Simulation summary

WC run on Cd2HgZnS4 (I-42m) finished: theoretical band gap = 0.74 eV
r²SCAN run on Na8Cu5O10 (Cm) finished: lattice constant a = 8.225 Å, lattice constant b = 13.90 Å, lattice constant c = 5.648 Å; vs lab value: a = 8.235, b = 13.929, c = 5.713 Å (monoclinic, commensurate charge-ordered chains, 300 K, neutron powder diffraction, on the paper's own axes)
GAM run on NaLiTe (Pnma), (010) slab, 6.8 Å film finished: ionization energy = 4.54 eV
PBEsol run on TaPdNiTe3, 2D sheet finished: work function = 4.59 eV